DFT results

In experiments on In0.25Ga0.75N (alloy, wurtzite, P63mc), the band gap is 2.71 eV (film, spectroscopic ellipsometry). rhombohedral Ga3InN4 in R3m, no. 160 was studied in DD-RSH-CAM, where its theoretical E_gap equals 1.80 eV.
monoclinic S7Sn3TeW in Pm, no. 6 was studied in HSE, where its theoretical E_gap equals 0.00 eV.
Within HSE, trigonal AuCu2InSn4 in P-3m1, no. 164 is found to have a theoretical E_gap of 0.00 eV.
Within HSE, trigonal GePb4Sn in P-3m1, no. 164 (at 3 gigapascals) is found to have a theoretical E_gap of 0.00 eV.